First-principles data

WTi₂VO₈ (C2/m), +0.5% (010) biaxial strain / PET-OMat-S (machine-learned potential) / volume: 11 Å³ per atom
ordered In₀.₂Ga₀.₈P (Imm2) / SevenNet-0 (machine-learned potential) / volume: 22 Å³ per atom
double perovskite Ba₂LuNbO₆ / MACE-MPA-0 (machine-learned potential) / volume: 15 Å³ per atom
Tl₂OsBr₆ (Fm-3m) / r2SCAN / volume: 30 Å³ per atom
W2S3Se (P3m1) / LDA / volume: 18 Å³ per atom
wurtzite GaN (P63mc), -2% biaxial strain in the (0001) plane / r2SCAN / volume: 11 Å³ per atom [observed: unstrained GaN (P63mc): volume 11.52 Å³/atom (diffraction)]
GeHfO₄ (P2₁/m) / PBEsol / volume: 17 Å³ per atom [observed: GeHfO4 (I41/a): volume 10.34 Å³/atom (diffraction)]
Ga₂AlSbAs₂ (P3m1) / r2SCAN / volume: 25 Å³ per atom
ordered Sc₀.₅In₀.₅N (Pna2₁) / LDA / volume: 14 Å³ per atom
Ba₂CdGeO₅ (Pmm2), under 12 GPa / revPBE / volume: 16 Å³ per atom
Sr₃CrO₄F (I4/mcm) / PBE+U / volume: 15 Å³ per atom
Ho₂Mn₁₅In₂ (R-3m) / PBE / volume: 14 Å³ per atom
SnF2 (P42/mnm) / PBE / volume: 20 Å³ per atom [observed: SnF2 (P212121): volume 18.11 Å³/atom (diffraction)]
ordered Sc₀.₇₅In₀.₂₅N (R-3m), under 20 GPa / PBEsol / volume: 11 Å³ per atom
PtNiGa₂ (P4/mmm), -1.2% (001) biaxial strain / MACE-MPA-0 (machine-learned potential) (remark: doubtful: it relaxed to a cell whose proportions differ from the given one's by over 8%) / volume: 14 Å³ per atom
brannerite-type ZnV₂O₆, -3.6% axial strain in the [010] direction / PBEsol / volume: 11 Å³ per atom [observed: unstrained ZnV2O6 (C2): volume 11.07 Å³/atom (diffraction)]
Ti₂CSn MAX phase (P6₃/mmc), +1.6% (0001) biaxial strain / WC / volume: 15 Å³ per atom
Fe₃CoMn₂ (P3m1) / PET-OMat-S (machine-learned potential) / volume: 10 Å³ per atom
Sb₂RuFeO₆ (C2/m) / MACE-MPA-0 (machine-learned potential) / volume: 13 Å³ per atom
ZrSi (Cmmm) / PBE / volume: 18 Å³ per atom [observed: ZrSi (Cmcm): volume 17.49 Å³/atom (diffraction)]
PdNi₇ (Pmmm), +0.75% (001) biaxial strain / MEAM (force field) / volume: 12 Å³ per atom
SnCaHf₂O₆ (Pmm2), under 6 GPa / PBEsol / volume: 13 Å³ per atom
AgBiO₂ (Pmc2₁), -1% (001) biaxial strain / PBE+D3 / volume: 16 Å³ per atom
CuGaO₂ (Cmc2₁), under 10 GPa / PBEsol / volume: 11 Å³ per atom [observed: CuGaO2 (R-3m) at ambient pressure: volume 11.32 Å³/atom (diffraction)]
SnZnSe₂ (P-6m2) / rVV10 / volume: 31 Å³ per atom
TiSiO₄ (P2), -3.6% axial strain in the [010] direction / rigid-ion Morse (force field) / volume: 16 Å³ per atom
antifluorite Cu₂Se / LDA / volume: 15 Å³ per atom [observed: Cu2Se (F-43m): volume 16.60 Å³/atom (diffraction)]
MgZnO2 (Pmmn) / rigid-ion Morse (force field) / volume: 9 Å³ per atom
ordered Ga₀.₅Al₀.₅N (P3m1) / MACE-MPA-0 (machine-learned potential) / volume: 11 Å³ per atom
SnSi7 (Amm2), at 1.5 GPa / PBEsol / volume: 21 Å³ per atom
CoNiSe₂ (P-3m1), under 2.5 GPa / PBEsol / volume: 14 Å³ per atom
Ca₂Ru₂N₃F₃ (Fmm2) / PBE / volume: 18 Å³ per atom